DFT results

CdZn2S3 (Cmc21) by r2SCAN+rVV10 -> calculated minimum direct band gap 2.173 eV
LaNi3Cu2 (P6/mmm), -2.4% biaxial strain in the (0001) plane by HSE06 -> DOS near E_F (about ±0.2 eV) 0.314 states/eV per atom, E(ε) − E(0) 14.01 meV atom⁻¹, ⟨σ_∥⟩ (tension positive) -6.735 GPa
BaF2 (P63/mmc) by HSE06 -> calculated minimum direct band gap 8.138 eV [experiment: BaF2 (Fm-3m): smallest direct gap = 11.0 eV (far-UV reflectance)]
Zn2HgO3 (R-3m) by HSE06 -> calculated energy band gap 2.12 eV
GaAl3As3Sb (P3m1), -2.4% biaxial strain in the (0001) plane by HSE06 (remark: without LO-TO splitting) -> highest optical phonon frequency at Γ 393 1/cm
BaAsO3 (Fm-3m) by vdW-DF2 -> θ_D from elastic constants 424.7 K
Hf4AgN2S (P-6m2) by PBEsol -> DOS near E_F (about ±0.2 eV) 0.465 states/eV per atom, polycrystalline shear modulus in the Voigt-Reuss-Hill approximation 86.17 GPa, Hill-averaged Young's modulus 222.9 GPa, stiffness matrix element C11 293.6 GPa, stiffness matrix element C12 122.2 GPa, stiffness matrix element C13 123.5 GPa
ZrGaAl2 (I4/mmm), at 15 GPa by rVV10 -> DOS near E_F (about ±0.2 eV) 0.299 states/eV per atom, average Fermi velocity 6.715 10⁵ m/s
Pb3SrO4 (Pm-3m) by PBEsol -> polycrystalline longitudinal elastic wave velocity v_l 4.107 km/s, polycrystalline transverse sound velocity 2.165 km/s, θ_D from elastic constants 279.1 K
ordered BeS0.2Se0.8 (R3m) by r2SCAN (remark: without LO-TO splitting) -> highest optical phonon frequency at Γ 612 1/cm
SrCe3Hg4 (Im-3m) by PET-OMat-S (machine-learned potential) -> polycrystalline shear modulus in the Voigt-Reuss-Hill approximation 16.09 GPa, Hill-averaged Young's modulus 43.79 GPa, ω_max(Γ) of the simulation cell 110.9 1/cm, E_mix (ref. CeHg and SrHg, both Pm-3m) 14.64 meV atom⁻¹, Poisson's ratio (Voigt–Reuss–Hill average) 0.361, polycrystalline longitudinal elastic wave velocity v_l 2.850 km/s
HfAuIn (Cmcm) by PBEsol -> ΔE_f -0.35 eV per atom